DFT results

We ran DFT-LDA on FeCoTe2 (space group P-4m2) and found that its atomic volume is 20 A^3/atom.
We ran SevenNet-l3i5+D3(BJ) (machine-learned potential) on the tungsten nitride WN2 (space group P-6m2, hexagonal) and found that its atomic volume is 10 A^3/atom. In the lab, WN2 (R-3m) shows a volume of 13.18 Å³/atom (diffraction).
When the tantalum niobium nitride TaNbN2 (space group Pmc21, orthorhombic) is calculated with PET-OMAD-S (machine-learned potential), the atomic volume is 13 A^3/atom.
When Ga2NP (space group P3m1) is calculated with DFT (PBE), the atomic volume is 16 A^3/atom.
We ran DFT (PBE) on NaLaSn2O6 (space group Amm2) and found that its atomic volume is 14 A^3/atom.
We ran PET-OMat-S (machine-learned potential) on the zinc tin nitride ZnSnN2 (space group P3m1, trigonal) and found that its atomic volume is 14 A^3/atom.
When the silver aluminum oxide AgAlO2 (space group C2/m, monoclinic) is calculated with r²SCAN+D4, the atomic volume is 10 A^3/atom. Experimentally, AgAlO2 (P63/mmc) has a volume of 11.09 Å³/atom (diffraction).
We ran DFT (PBEsol) on Si (space group C2/m, monoclinic) and found that its atomic volume is 21 A^3/atom. As measured, Si (Fd-3m) has a volume of 20.02 Å³/atom (298 K, diffraction).
When GaAlAs2 (space group Cm) is calculated with SevenNet-l3i5 (machine-learned potential), the atomic volume is 24 A^3/atom.
We ran PET-OMat-S (machine-learned potential) on the Au-In compound AuIn2 (space group Fm-3m, cubic) and found that its atomic volume is 24 A^3/atom. Measurements on AuIn2 (Fm-3m) find a volume of 22.91 Å³/atom (diffraction).
When In3AlN4 (space group Pm) is calculated with PET-OMAD-S (machine-learned potential), the atomic volume is 14 A^3/atom.
When tetragonal WSi2 (space group I4/mmm) is calculated with DFT (PBEsol), the atomic volume is 13 A^3/atom. In experiments on WSi2 (I4/mmm), the volume is 13.48 Å³/atom (diffraction).
When the lanthanum yttrium ruthenium silicide LaYRu6Si4 (space group P6/mmm, hexagonal) is calculated with DFT (PBEsol), the atomic volume is 16 A^3/atom.
When SnSeS (space group P2/m, monoclinic) is calculated with r²SCAN+D3(BJ), the atomic volume is 25 A^3/atom.
We ran DFT (PBEsol) on orthorhombic NiGe (space group Pnma) and found that its atomic volume is 13 A^3/atom. When NiGe (Pnma) is measured, the volume is 13.40 Å³/atom (diffraction).
We ran PBE+D3(BJ) on HfSeS (space group Cm) and found that its atomic volume is 23 A^3/atom.
When the titanium niobium silicide TiNbSi4 (space group Amm2, orthorhombic) is calculated with MACE-MPA-0 (machine-learned potential), the atomic volume is 15 A^3/atom.
We ran PET-OMat-S (machine-learned potential) on Ca2CrReO6 (space group Fm-3m) and found that its atomic volume is 12 A^3/atom.
When CaZnC2O6 (space group R-3, rhombohedral) is calculated with DFT (PBEsol), the atomic volume is 11 A^3/atom.
We ran PBE+D3 on wurtzite InN (space group P63mc, hexagonal) and found that its atomic volume is 16 A^3/atom. Experiment gives it a volume of 15.39 Å³/atom (diffraction).
When the cobalt platinum silicide CoPt2Si6 (space group Immm, orthorhombic) is calculated with PW91, the atomic volume is 15 A^3/atom.
We ran DFT (PBE) on the titanium niobium silicide TiNbSi2 (space group Immm, orthorhombic) and found that its atomic volume is 15 A^3/atom.
When Bi2O2Se (space group I4/mmm, tetragonal) is calculated with PBE+D4, the atomic volume is 19 A^3/atom. As measured, it has a volume of 18.49 Å³/atom (diffraction).
When the indium aluminum antimonide InAlSb2 (space group C2, monoclinic) is calculated with DFT (PBEsol), the atomic volume is 32 A^3/atom.
When TaSnSi8C10 (space group Pm, monoclinic) is calculated with GFN1-xTB (tight binding), the atomic volume is 12 A^3/atom.
When SnGeTe2 (space group R3m) is calculated with DFT (PBEsol), the atomic volume is 29 A^3/atom.
We ran DFT (PBEsol) on LaGe2TaO8 (space group I-4m2, tetragonal) and found that its atomic volume is 13 A^3/atom.
We ran PET-MAD-S 1.6 (machine-learned potential) on the titanium niobium germanide TiNbGe4 (space group F222, orthorhombic) and found that its atomic volume is 16 A^3/atom.
We ran DFT (r2SCAN) on the scandium aluminum indium nitride Sc6AlIn3N10 (space group Amm2, orthorhombic) and found that its atomic volume is 12 A^3/atom.
When PbGe3Te4 (space group Cm, monoclinic) is calculated with DFT (PBEsol), the atomic volume is 28 A^3/atom.
We ran DFT (r2SCAN) on the lanthanum scandium oxide LaScO3 (space group R-3c, rhombohedral) and found that its atomic volume is 13 A^3/atom. In the lab, LaScO3 (Pnma) shows a volume of 13.31 Å³/atom (diffraction).
When rock-salt NbC (space group Fm-3m) is calculated with SevenNet-l3i5 (machine-learned potential), the atomic volume is 11 A^3/atom. As measured, NbC (Fm-3m) has a volume of 11.16 Å³/atom (diffraction).